First-principles data

## IrCr2SbO8 in Cmmm, +1.5% uniaxial strain along [001], other dimensions held
HSE06 hybrid DFT results
remark: doubtful
largest local magnetic moment (spin contribution): 2.810 μB

## Li4AuCu3 in #25
PET-OMat-S (machine-learned potential) results
frequency of the lowest Γ-point optical mode (negative values denote imaginary frequencies): -38.17 1/cm

## TiMo4Ge3 in #139
r2SCAN meta-GGA results
E_form: 0.01 eV per atom

## Nb5In3 in #65
r2SCAN meta-GGA results
frequency of the lowest Γ-point optical mode (negative values denote imaginary frequencies): 107.2 1/cm

## In in R-3m
DFT-LDA results
electronic DOS in a window of about ±0.4 eV centered on the Fermi energy: 0.461 states/eV per atom

## Rb4In4As3P in #1, using the K4In4As3P cell parameters
HSE06 hybrid DFT results
calculated band gap Eg: 1.02 eV

## Ga4AlP3Sb2 in Imm2
PET-MAD-S 1.6 (machine-learned potential) results
compression modulus: 66 GPa

## Bi2OS2 in P4/nmm, at 4 GPa
HSE06+D3 results
relative volume change: -5.274 %

## Fe2Co3Sn in P-3m1
GGA-PBEsol results
electronic DOS in a window of about ±0.4 eV centered on the Fermi energy: 1.085 states/eV per atom
spin polarization near the Fermi level: -66.75 %
largest local magnetic moment (spin contribution): 2.840 μB

## H3Te2 in #1
r2SCAN+D3(BJ) results
atomic volume: 20.4 Å³/atom

## SrPdSb in P63/mmc
r2SCAN meta-GGA results
atomic volume: 27.4 Å³/atom

## Nb2NiAl3 in #194
SevenNet-l3i5 (machine-learned potential) results
atomic volume: 14.9 Å³/atom

## Pt2Cu2Mn in #166
WC results
remark: not the ground state; doubtful: it includes the strain energy of another functional's geometry
E_form: 0.07 eV per atom

## H8NC3Cl in #14, uniaxially strained by +1.2% along [010]
GGA-PBEsol results
remark: without LO-TO splitting
maximum zone-center phonon frequency (no LO-TO splitting): 3002 1/cm

## Pd5PtSn8 in #10
r2SCAN meta-GGA results
atomic volume: 21.2 Å³/atom

## MgGa2SSe3 in #1, uniaxially strained by +2% along [001]
SCAN results
calculated minimum direct band gap: 2.498 eV

## Sn4SeS3 in Pm, -3.6% biaxial strain in the (010) plane, other dimensions held
r2SCAN meta-GGA results
calculated band gap Eg: 0.43 eV
expt.: SnS0.75Se0.25 (alloy, orthorhombic, Pnma): smallest direct gap 1.2 eV (film, UV-Vis transmission)

## C6H6O4 in P21, at 2 GPa
r2SCAN+D3(BJ)-ATM results
electron effective mass: 1.99 m0

## Mo4AlGeC2 in P-6m2
DFT-LDA results
electronic DOS in a window of about ±0.2 eV centered on the Fermi energy: 0.569 states/eV per atom

## HfRh5 in #65, pressurized to 8 GPa
OFR2 results
electronic DOS in a window of about ±0.2 eV centered on the Fermi energy: 1.079 states/eV per atom

## SrMnSn3 in #221
HSE06 hybrid DFT results
remark: not the ground state
magnetization M: 0.00 Bohr magnetons per atom

## SrPbLa2CoTe2O12 in R3
MACE-MPA-0 (machine-learned potential) results
compression modulus: 100 GPa

## AgInSe2 in #156
r2SCAN meta-GGA results
atomic volume: 28.4 Å³/atom
expt.: AgInSe2 (I-42d): volume 27.00 Å³/atom (diffraction)

## YPd2Pb2 in #139
GGA-PBEsol results
atomic volume: 23.2 Å³/atom

## TaGe in #225
DFT-LDA results
electronic DOS in a window of about ±0.2 eV centered on the Fermi energy: 0.639 states/eV per atom
mean magnitude of the group velocity on the Fermi surface: 5.789 10⁵ m/s

## V3Mn4Ga in #166
PBEsol+DMFT results
calculated band gap Eg: 0.00 eV

## Mn2Fe5Co in #156
MVS results
remark: doubtful: a missing or small moment may come from starting with too little spin, or none
electronic DOS in a window of about ±0.2 eV centered on the Fermi energy: 1.256 states/eV per atom

## CoSbS in P21/c
r2SCAN meta-GGA results
E_form: -0.38 eV per atom

## MnIn2 in P4/mmm
optPBE-vdW results
electronic DOS in a window of about ±0.2 eV centered on the Fermi energy: 0.639 states/eV per atom
mean magnitude of the group velocity on the Fermi surface: 4.417 10⁵ m/s
spin polarization near the Fermi level: -23.82 %
polycrystalline shear modulus in the Voigt-Reuss-Hill approximation: 35.95 GPa
isotropic Young's modulus in the Voigt–Reuss–Hill (VRH) scheme: 89.30 GPa
c11: 123.5 GPa

## Cd4SeSPo2 in #5
PET-MAD-S 1.6 (machine-learned potential) results
atomic volume: 32.1 Å³/atom

## TaCoSn in #189
PET-OMat-S (machine-learned potential) results
polycrystalline shear modulus in the Voigt-Reuss-Hill approximation: 32.92 GPa
isotropic Young's modulus in the Voigt–Reuss–Hill (VRH) scheme: 92.78 GPa
c11: 203.2 GPa
c12: 185.0 GPa
c13: 142.7 GPa
c33: 196.5 GPa

## TaHf7N4 in #156, (0001)-plane biaxial strain: -0.8%
PET-OMat-S (machine-learned potential) results
strain energy per atom: 2.268 meV atom⁻¹
average in-plane stress (σxx + σyy)/2 (tensile > 0): -3.013 GPa